{"formula": "GaAl2N2P", "sg": "Cm", "xc": "r2SCAN meta-GGA", "remark": "doubtful: the gap is so narrow that the bands may be crossed or inverted", "calculated bandgap energy [eV]": 0.08}
{"formula": "La2CdZnSb2O2", "sg": "P-4m2", "xc": "HSE12s", "calculated bandgap energy [eV]": 1.04}
{"formula": "Nb2WS5Se", "sg": "Cm", "case": "2D sheet, 1L", "xc": "vdW-DF", "calculated bandgap energy [eV]": 0.00}
{"formula": "Ca6Mg2N", "sg": "Fm-3m", "case": "(111) surface, d_slab = 5.9 Å", "xc": "HSE06 hybrid DFT", "calculated bandgap energy [eV]": 0.00}
{"formula": "MgHgTe2", "sg": "Pmn21", "xc": "HSE06 hybrid DFT", "calculated bandgap energy [eV]": 1.30}
{"formula": "Hf3Zn2In", "sg": "P4/mmm", "case": "(101) surface, d_slab = 11.7 Å", "xc": "HSE06 hybrid DFT", "calculated bandgap energy [eV]": 0.00}
{"formula": "Rb2NbI6", "sg": "Fm-3m", "xc": "vdW-DF3-opt1", "calculated bandgap energy [eV]": 0.00}
{"formula": "Ga5PAs3Sb", "sg": "Cm", "case": "(010) surface, d_slab = 8.1 Å", "xc": "HSE06 hybrid DFT", "calculated bandgap energy [eV]": 1.56}
{"formula": "ZrTiO4", "sg": "Cm", "xc": "HSE06 hybrid DFT", "calculated bandgap energy [eV]": 4.55, "observed": "ZrTiO4 (alloy, Pbcn): band gap 3.65 eV (diffuse reflectance at room temperature)"}
{"formula": "CoPt5", "sg": "P-62m", "xc": "HISS", "calculated bandgap energy [eV]": 0.00}
{"formula": "Bi3SbTe6", "sg": "P21/m", "case": "(010) surface, 4.3 Å film", "xc": "HISS", "calculated bandgap energy [eV]": 1.80}
{"formula": "PuCoC2", "sg": "Amm2", "xc": "HSE06 hybrid DFT", "calculated bandgap energy [eV]": 0.00}